{"compound": "intermetallic Be5Sc", "space_group": "P6/mmm", "method": "PBE", "a-axis lattice constant [angstrom]": 4.522, "c-axis length [angstrom]": 3.523, "theoretical density [g/cm³]": 2.396, "mean distance to the closest neighbouring atom [angstrom]": 2.262, "measured": "a = 4.55, c = 3.5 Å (CaCu5 type), density = 2.381 g/cm³ (X-ray density)"}
{"compound": "Al2As2InP", "space_group": "Imm2", "method": "PBE", "a-axis lattice constant [angstrom]": 4.106, "lattice constant b [angstrom]": 12.26, "c-axis length [angstrom]": 5.803, "theoretical density [g/cm³]": 3.974, "mean distance to the closest neighbouring atom [angstrom]": 2.445}
{"compound": "Ti3VO8", "space_group": "Cmmm", "system": "-1.2% biaxial strain in the (001) plane", "method": "PBEsol", "a-axis lattice constant [angstrom]": 6.383, "lattice constant b [angstrom]": 6.415, "c-axis length [angstrom]": 5.880, "theoretical density [g/cm³]": 4.449, "mean distance to the closest neighbouring atom [angstrom]": 1.920, "minimum distance from V to its nearest neighbors [angstrom]": 1.905}
{"compound": "indium antimonide InSb", "space_group": "Pmmn", "system": "uniaxially strained by -1.5% along [100]", "method": "PBE", "a-axis lattice constant [angstrom]": 5.540, "lattice constant b [angstrom]": 6.141, "c-axis length [angstrom]": 3.311, "theoretical density [g/cm³]": 6.974, "mean distance to the closest neighbouring atom [angstrom]": 3.071, "minimum distance from Sb to its nearest neighbors [angstrom]": 3.071, "measured": "unstrained InSb (zincblende, F-43m): density = 5.7751 g/cm³ (300 K)"}
{"compound": "tetragonal BaTiO3", "space_group": "P4mm", "method": "PBEsol", "a-axis lattice constant [angstrom]": 3.957, "c-axis length [angstrom]": 4.049, "theoretical density [g/cm³]": 6.109, "mean distance to the closest neighbouring atom [angstrom]": 2.084, "minimum Ti–neighbor distance d_min [angstrom]": 1.838, "measured": "a = 4.01 Å, density = 6000 kg/m³ (tetragonal)"}
{"compound": "molybdenum tungsten nitride MoW2N3", "space_group": "P-62c", "system": "(11-20) biaxial strain, ε = +2%", "method": "PBEsol", "a-axis lattice constant [angstrom]": 4.989, "c-axis length [angstrom]": 5.835, "theoretical density [g/cm³]": 13.58, "mean distance to the closest neighbouring atom [angstrom]": 2.112, "minimum distance from N to its nearest neighbors [angstrom]": 2.105, "distance from N to its farthest first-shell neighbor [angstrom]": 2.407}
{"compound": "MgZn6O7", "space_group": "Imm2", "method": "PBE", "a-axis lattice constant [angstrom]": 3.275, "lattice constant b [angstrom]": 22.89, "c-axis length [angstrom]": 4.615, "theoretical density [g/cm³]": 5.073, "mean distance to the closest neighbouring atom [angstrom]": 1.998}
{"compound": "copper cobalt sulfide CuCoS2", "space_group": "P-6m2", "method": "PBE", "a-axis lattice constant [angstrom]": 3.732, "c-axis length [angstrom]": 16.40, "theoretical density [g/cm³]": 4.700, "mean distance to the closest neighbouring atom [angstrom]": 2.183}
{"compound": "ordered Sn0.1Si0.4Ge0.5", "space_group": "I-4m2", "method": "PBEsol", "a-axis lattice constant [angstrom]": 3.994, "c-axis length [angstrom]": 28.26, "theoretical density [g/cm³]": 4.378, "mean distance to the closest neighbouring atom [angstrom]": 2.429, "minimum distance from Sn to its nearest neighbors [angstrom]": 2.582, "distance from Sn to its farthest first-shell neighbor [angstrom]": 2.582}
{"compound": "yttrium scandium indium nitride Y3Sc2InN6", "space_group": "Cm", "system": "(001) biaxial strain, ε = +2%", "method": "PBEsol", "a-axis lattice constant [angstrom]": 14.74, "lattice constant b [angstrom]": 3.404, "c-axis length [angstrom]": 6.590, "theoretical density [g/cm³]": 5.746, "mean distance to the closest neighbouring atom [angstrom]": 2.303, "minimum distance from In to its nearest neighbors [angstrom]": 2.301}
{"compound": "praseodymium cobalt phosphide Pr4Co5P5", "space_group": "Cmcm", "method": "PBE", "a-axis lattice constant [angstrom]": 3.909, "lattice constant b [angstrom]": 30.48, "c-axis length [angstrom]": 8.071}
{"compound": "LuV4Cr3O12", "space_group": "C2/m", "method": "PBE+U", "a-axis lattice constant [angstrom]": 10.55, "lattice constant b [angstrom]": 7.478, "c-axis length [angstrom]": 7.500, "conventional-cell β [deg]": 134.3}
{"compound": "Sn4S7Se", "space_group": "Pm", "system": "-3% uniaxial strain along [100]", "method": "PBE+D3(BJ)", "a-axis lattice constant [angstrom]": 6.193, "lattice constant b [angstrom]": 3.719, "c-axis length [angstrom]": 11.79, "theoretical density [g/cm³]": 4.758, "mean distance to the closest neighbouring atom [angstrom]": 2.559, "minimum distance from Sn to its nearest neighbors [angstrom]": 2.545}
{"compound": "Sr2La2Cr4O11", "space_group": "Cmmm", "method": "PBE+U", "a-axis lattice constant [angstrom]": 7.951, "lattice constant b [angstrom]": 15.60, "c-axis length [angstrom]": 3.930}
{"compound": "ordered In0.75Ga0.25Sb", "space_group": "Amm2", "system": "under 6 GPa", "method": "PBE", "a-axis lattice constant [angstrom]": 4.437, "lattice constant b [angstrom]": 8.896, "c-axis length [angstrom]": 12.56, "theoretical density [g/cm³]": 6.038, "mean distance to the closest neighbouring atom [angstrom]": 2.681, "⟨d_NN⟩ (Sb site, 4-fold coordination) [angstrom]": 2.721}
{"compound": "lutetium fluoride LuF3", "space_group": "P-3m1", "method": "PBEsol", "remark": "doubtful", "a-axis lattice constant [angstrom]": 3.808, "c-axis length [angstrom]": 4.204, "mean distance to the closest neighbouring atom [angstrom]": 2.174, "minimum distance from Lu to its nearest neighbors [angstrom]": 2.102, "distance from Lu to its farthest first-shell neighbor [angstrom]": 2.246}
{"compound": "AlGaIn4S3Se3", "space_group": "Cm", "method": "PBE+D3(BJ)", "a-axis lattice constant [angstrom]": 11.29, "lattice constant b [angstrom]": 3.899, "c-axis length [angstrom]": 13.66, "theoretical density [g/cm³]": 5.247, "mean distance to the closest neighbouring atom [angstrom]": 2.543, "conventional-cell β [deg]": 110.7}
{"compound": "yttrium scandium aluminum nitride YSc2Al2N5", "space_group": "R3m", "system": "under 3 GPa", "method": "PBE", "a-axis lattice constant [angstrom]": 3.133, "c-axis length [angstrom]": 38.00, "theoretical density [g/cm³]": 4.670, "mean distance to the closest neighbouring atom [angstrom]": 2.179, "minimum distance from Al to its nearest neighbors [angstrom]": 2.122, "distance from Al to its farthest first-shell neighbor [angstrom]": 2.133}
{"compound": "CuAu-I Ga0.5Al0.5As", "method": "PBEsol", "a-axis lattice constant [angstrom]": 4.013, "c-axis length [angstrom]": 5.670, "theoretical density [g/cm³]": 4.483, "mean distance to the closest neighbouring atom [angstrom]": 2.457}
{"compound": "magnesium cadmium tin oxide MgCdSn2O6", "space_group": "Cm", "system": "uniaxially strained by -3% along [100]", "method": "PBE", "a-axis lattice constant [angstrom]": 11.46, "lattice constant b [angstrom]": 3.274, "c-axis length [angstrom]": 7.486, "theoretical density [g/cm³]": 5.780, "mean distance to the closest neighbouring atom [angstrom]": 2.052, "minimum distance from O to its nearest neighbors [angstrom]": 1.991}
{"compound": "HfP2S6", "space_group": "Fdd2", "system": "(001) biaxial strain, ε = -1%", "method": "r2SCAN", "a-axis lattice constant [angstrom]": 7.892, "lattice constant b [angstrom]": 11.31, "c-axis length [angstrom]": 21.75, "theoretical density [g/cm³]": 2.961, "mean distance to the closest neighbouring atom [angstrom]": 2.077, "minimum distance from S to its nearest neighbors [angstrom]": 2.013}
{"compound": "CdGe2Te3", "space_group": "P-3m1", "method": "r2SCAN", "a-axis lattice constant [angstrom]": 4.271, "c-axis length [angstrom]": 10.33, "theoretical density [g/cm³]": 6.521, "mean distance to the closest neighbouring atom [angstrom]": 2.999}
{"compound": "BaPS3", "space_group": "P2_1/c", "method": "PBEsol", "a-axis lattice constant [angstrom]": 6.652, "lattice constant b [angstrom]": 7.606, "c-axis length [angstrom]": 11.79, "theoretical density [g/cm³]": 3.519, "mean distance to the closest neighbouring atom [angstrom]": 2.256, "conventional-cell β [deg]": 123.2, "measured": "a = 6.746 Å (single crystal, 298 K, single-crystal XRD, on the paper's own axes)"}
{"compound": "lithium zinc gallium antimonide Li2Zn2GaSb", "space_group": "R3m", "method": "LDA", "a-axis lattice constant [angstrom]": 4.348, "c-axis length [angstrom]": 19.29, "theoretical density [g/cm³]": 5.301, "mean distance to the closest neighbouring atom [angstrom]": 2.624}
{"compound": "AlN3Ti4 MAX phase", "system": "(0001) biaxial strain, ε = +1%", "method": "PBEsol", "a-axis lattice constant [angstrom]": 2.994, "c-axis length [angstrom]": 23.12, "theoretical density [g/cm³]": 4.821, "mean distance to the closest neighbouring atom [angstrom]": 2.173, "minimum distance from Al to its nearest neighbors [angstrom]": 2.817, "distance from Al to its farthest first-shell neighbor [angstrom]": 2.994, "measured": "unstrained AlN3Ti4 (P63/mmc): a = 2.99, c = 23.37 Å, density = 4.76 g/cm³"}
{"compound": "CO8Si3", "space_group": "C2/m", "method": "PBE", "a-axis lattice constant [angstrom]": 8.757, "lattice constant b [angstrom]": 5.111, "c-axis length [angstrom]": 4.294, "theoretical density [g/cm³]": 3.878, "mean distance to the closest neighbouring atom [angstrom]": 1.651, "conventional-cell β [deg]": 92.30}
{"compound": "beta-INZr", "method": "PBE+D3(BJ)", "a-axis lattice constant [angstrom]": 3.707, "c-axis length [angstrom]": 31.21, "theoretical density [g/cm³]": 6.227, "mean distance to the closest neighbouring atom [angstrom]": 2.456, "minimum distance from N to its nearest neighbors [angstrom]": 2.150, "distance from N to its farthest first-shell neighbor [angstrom]": 2.177, "measured": "a = 3.718, c = 31.381 Å (single crystal, single-crystal X-ray diffraction); INZr (FeOCl type, Pmmn): density = 5.31 g/cm³ (X-ray density, X-ray powder diffraction)"}
{"compound": "GeO8Si2Sn", "space_group": "Pmmm", "method": "r2SCAN", "a-axis lattice constant [angstrom]": 2.858, "lattice constant b [angstrom]": 6.250, "c-axis length [angstrom]": 6.262, "theoretical density [g/cm³]": 5.574, "mean distance to the closest neighbouring atom [angstrom]": 1.835}
{"compound": "magnesium tin oxide MgSnO2", "space_group": "P4mm", "method": "rev-vdW-DF2", "a-axis lattice constant [angstrom]": 3.930, "c-axis length [angstrom]": 13.64, "theoretical density [g/cm³]": 4.138, "mean distance to the closest neighbouring atom [angstrom]": 2.102}
{"compound": "strontium hafnium titanium oxide Sr2HfTiO6", "space_group": "P4/mmm", "method": "PBEsol", "a-axis lattice constant [angstrom]": 4.019, "c-axis length [angstrom]": 7.966, "theoretical density [g/cm³]": 6.423, "mean distance to the closest neighbouring atom [angstrom]": 2.129}
{"compound": "Cd3SeTe2", "space_group": "Immm", "method": "PBEsol", "a-axis lattice constant [angstrom]": 4.123, "lattice constant b [angstrom]": 5.898, "c-axis length [angstrom]": 12.58, "theoretical density [g/cm³]": 7.289, "mean distance to the closest neighbouring atom [angstrom]": 2.885}
{"compound": "monoclinic Cr3Se4", "system": "uniaxially strained by -0.8% along [010]", "method": "PBE", "a-axis lattice constant [angstrom]": 13.35, "lattice constant b [angstrom]": 3.644, "c-axis length [angstrom]": 6.446, "theoretical density [g/cm³]": 5.617, "mean distance to the closest neighbouring atom [angstrom]": 2.546, "minimum distance from Se to its nearest neighbors [angstrom]": 2.500, "measured": "Cr3Se4 (C2/m): b = 3.607 Å (diffraction, on the paper's own axes); unstrained Cr3Se4 (monoclinic, NiAs-related, C2/m): density = 5.818 g/cm³ (X-ray density, X-ray diffraction)"}